Simulation summary

With DFT (PBE), we obtain for AlGa4AsPSb3 in P1 (P1 chemical order, 60% hetero-pairs) a formation energy of -0.23 eV/atom. With WC, we obtain for Ca2ZrSnO6 in P4/mmm (on the lattice of Pb2ZrSnO6) a theoretical band gap of 2.07 eV. Calculations on TaWSe3Te in P3m1 with PBE+D3(BJ) yield a volume of 21.6 Å³/atom. With DFT (PBEsol), we obtain for Ge3Si3N8 in P-6 (ε_biax = -2% in the (0001) plane) an energy relative to the unstrained cell of 13.37 meV/atom and a mean in-plane stress, positive in tension of -9.184 GPa. Calculations on NbTaLiNaO6 in R3 with DFT (PBE) (remark: doubtful: it includes the strain energy of another functional's geometry) yield a formation energy of -2.63 eV/atom. Calculations on bcc Fe with DFT (PBE) yield an elastic Debye temperature of 476.6 K. Measurements on it find a Debye temperature of 470 K (α (bcc), ferromagnetic). With DFT (PBE), we obtain for Li2TaNbO6 in R-3 a theoretical smallest direct gap of 3.026 eV. With DFT (PBEsol), we obtain for InAlP2 in Pmn21 a theoretical smallest direct gap of 1.462 eV. In the lab, Al0.5In0.5P (alloy, F-43m) shows a smallest direct gap of 2.69 eV (film, 5 K). Calculations on Ta2YScO8 in C2 with SevenNet-l3i5+D3(BJ) (machine-learned potential) yield a bulk modulus of 159 GPa. Calculations on Al3As2Sb in I-4m2 with PBE+D4 (remark: without LO-TO splitting) yield a highest zone-center phonon of 372 cm-1. With rev-vdW-DF2, we obtain for Cu2SrSb2 in P4/nmm (ε_biax = +0.5% in the (001) plane) a volume of 23.4 Å³/atom. Calculations on TiSnPb2O6 in Pmm2 ((001) in-plane biaxial strain of +1.6%, no out-of-plane cell relaxation) with DFT (PBE) yield a theoretical band gap of 1.77 eV. With DFT (PBEsol), we obtain for K3Cl2Br in I4/mmm a theoretical band gap of 4.68 eV. Calculations on Al2GaAsSb2 in P3m1 with DFT (PBE) yield a formation energy of -0.24 eV/atom. With HSE06@PBE, we obtain for RbCs3Cl4 in Cmmm ((001) in-plane biaxial strain of +2%, no out-of-plane cell relaxation) a theoretical smallest direct gap of 6.016 eV. With HSE06@PBE, we obtain for Bi2Mg2Ca in P-3m1 (ε_biax = -0.5% in the (0001) plane) a theoretical band gap of 1.25 eV.